First-principles data

Task: estimate the PBEsol result for TaV2WO8 in Cmm2 (on the lattice of TaNb2WO8).
Answer: electronic DOS in a window of about ±0.4 eV centered on the Fermi energy 0.426 states/eV per atom and spin polarization near E_F 28.54 %

Task: estimate the PBEsol result for L12 TaCo₃ in Pm3̄m, #221.
Answer: electronic DOS in a window of about ±0.2 eV centered on the Fermi energy 0.899 states/eV per atom and mean Fermi speed 2.711 10⁵ m/s

Q: What does r2SCAN give for NiAs-type PtSn (-0.5% [0001] uniaxial strain)?
A: The a-axis length is 4.147 Å, the unit cell dimension c is 5.454 Å, the volumetric mass density is 12.83 g/cm^3, the mean distance to the closest neighbouring atom is 2.741 Å, the min. Sn–1NN distance is 2.755 Å and the d_max from Sn to its first coordination shell is 2.755 Å.
Experiment gives unstrained PtSn (NiAs type, P63/mmc) a = 4.1, c = 5.43 Å (composition may deviate from nominal). Experiment gives unstrained PtSn (niggliite, nickeline group, P63/mmc) a density of 13.18 g/cm³.

Q: What does PBE0@PBE give for MoSeTe in P3m1 (+0.75% biaxial strain in the (0001) plane)?
A: The calculated E_g is 1.41 eV.

Q: What does PBE+D3(BJ) give for MgH4ZnO4 in P2/m (-1.2% biaxial strain in the (100) plane) (remark: doubtful)?
A: The d_max from H to its first coordination shell is 0.973 Å.

Q: What does PBE+D3(BJ) give for TaSSe in P6̄m2, #187?
A: The cell volume per atom is 19.8 Å3/atom.

Q: What does PBEsol+D3(BJ) give for Zn₄SSe₂Te in P3m1, #156 (ε_biax = +0.8% in the (0001) plane)?
A: The average electron effective mass is 0.12 m_e.

Q: What does PBE give for La₂ScTa in Pmm2, #25?
A: The calculated E_g is 0.00 eV.

Task: estimate the HSE06@PBE result for Ga₂AlAs₃ in Imm2, #44 (+0.8% [010] uniaxial strain).
Answer: calculated direct gap E_g,dir 1.561 eV

Q: What does AM05 give for Pb₂NbSnO₆ in P4/mmm, #123?
A: The cell volume per atom is 13.6 Å3/atom.

Q: What does PBEsol give for L12 Fe₃Pd (↑↓↑↓ spin stacking of (111) planes)?
A: The volumetric mass density is 9.616 g/cm^3 and the mean distance to the closest neighbouring atom is 2.550 Å.

Q: What does r2SCAN give for CdZnSi₂O₆ in R3, #146?
A: The calculated E_g is 3.71 eV.

Q: What does HSEsol give for Sr₂HfSnO₆ in Fm3̄m, #225?
A: The calculated direct gap E_g,dir is 5.669 eV.

Q: What does PET-MAD-S 1.6 (machine-learned potential) give for Ba₂InVO₆ in P4/mmm, #123?
A: The elastic modulus C44 is 84.96 GPa, the Poisson's ratio (Hill) is 0.241, the polycrystalline longitudinal sound velocity is 6.333 km/s, the shear sound speed (polycrystalline) is 3.699 km/s and the Debye temperature (elastic) is 511.7 K.

Task: estimate the LDA result for InGa7P8 in P3m1.
Answer: cell volume per atom 20.2 Å3/atom

Task: estimate the PET-OMat-S (machine-learned potential) result for Bi₂TiAlO₆ in I4/m, #87 (under an applied pressure of 12 GPa).
Answer: cell volume per atom 11.1 Å3/atom

Q: What does PBE+rVV10L give for TaWMo₂Si₈ in Cmm2, #35?
A: The cell volume per atom is 13.8 Å3/atom.

Q: What does PBEsol give for Cd₂ZnSe₃ in P3m1, #156 (ε_biax = +1.5% in the (112̄0) plane)?
A: The strain perpendicular to the (112̄0) plane is -1.525 %.

Q: What does GW (G0W0 from PBE) give for cubic strontium titanium trioxide in Pm3̄m, #221 (-4.5% axial strain along [111] at fixed cross-section)?
A: The calculated direct gap E_g,dir is 3.480 eV.
In the lab, unstrained SrTiO3 (cubic perovskite, Pm-3m) shows a smallest direct gap of 3.77 eV (single crystal, 300 K, spectroscopic ellipsometry).

Task: estimate the rigid-ion Morse (force field) result for BaSrTi₂O₆ (BST 50/50) in Fm3̄m, #225.
Answer: bulk modulus 165 GPa

Task: estimate the GFN1-xTB (tight binding) result for ordered Sn₀.₂₅Ge₀.₇₅C in R3̄m, #166.
Answer: total energy with respect to the Pm-ordered phase 43.72 meV per atom

Task: estimate the PBE result for hexagonal cadmium(II) telluride (-1.5% [0001] uniaxial strain).
Answer: E_strained − E_unstrained 1.422 meV per atom and uniaxial stress (+ tensile, − compressive) -0.745 GPa

Task: estimate the AM05 result for Pt2CoNiSi4 in Pm (remark: doubtful: it includes the strain energy of another functional's geometry).
Answer: E_form -0.67 eV per atom

Task: estimate the HSE06@PBE result for MgGeP₂ (magnesium germanium diphosphide) in Pna2₁, #33.
Answer: calculated E_g 2.10 eV
Experiment gives MgGeP2 (sphalerite, F-43m) a band gap of 2.0 eV.